MnNaSb [P4/nmm] by r²SCAN (remark: not the ground state) → volume 27.5 Å³ per atom
AuPd2Zn6 [P-62m] by r²SCAN → volume 14.7 Å³ per atom
Rh2TaTi5 [P-4m2] by MACE-MPA-0 (machine-learned potential) → volume 15.8 Å³ per atom
CoSiTi [P-62m] by PET-OMat-S (machine-learned potential) → volume 13.0 Å³ per atom
B3O6P [C2] by PET-OMAD-S (machine-learned potential) → volume 10.4 Å³ per atom
stannite Ag2CdGeSe4 by GGA-PBEsol → volume 25.7 Å³ per atom
Se4VY [I4_1/a] by GGA-PBEsol → volume 24.2 Å³ per atom
K2Mg2SbBi [P4mm] by vdW-DF → volume 34.5 Å³ per atom
ordered HgSe0.75S0.25 [Amm2], uniaxial strain ∥ [010]: -1.5% by MACE-MPA-0 (machine-learned potential) → volume 31.5 Å³ per atom
K4Pd2TeSe3 [Cm] by r²SCAN → volume 28.6 Å³ per atom
NTaTi3 [Pm-3m] by rev-vdW-DF2 → volume 14.3 Å³ per atom
T′-CuLa2O4 by PET-OMAD-S (machine-learned potential) → volume 14.2 Å³ per atom; vs experiment: CuLa2O4 (Cmce): volume 13.58 Å³/atom (diffraction)
C2N2TaZr3 [R-3m] by r2SCAN+D3(BJ)-ATM → volume 12.0 Å³ per atom
Bi2MgTe4 [R-3m] by SevenNet-l3i5+D3(BJ) (machine-learned potential) → volume 31.4 Å³ per atom
SrCaAsI [R3m] by PET-OMAD-S (machine-learned potential) → volume 32.2 Å³ per atom
Ge9C [R3m], -0.8% uniaxial strain along [0001] by GGA-PBEsol → volume 20.6 Å³ per atom